MgZn5O6 (No. 21) / HSE06 hybrid DFT / calculated Eg^dir: 2.826 eV
SrIn2PbCl6 (No. 146), lattice parameters set to CaIn2PbCl6 values / DD-r2SCANH / calculated energy band gap: 5.0 eV
HfSe2 (P21/c) / HSE06 hybrid DFT / calculated Eg^dir: 1.642 eV [measured: HfSe2 (1T, P-3m1): smallest direct gap 2.02 eV (reflectivity)]
CaSnTi2O6 (No. 38) / DFT-LDA / formation energy: -3.1 eV atom⁻¹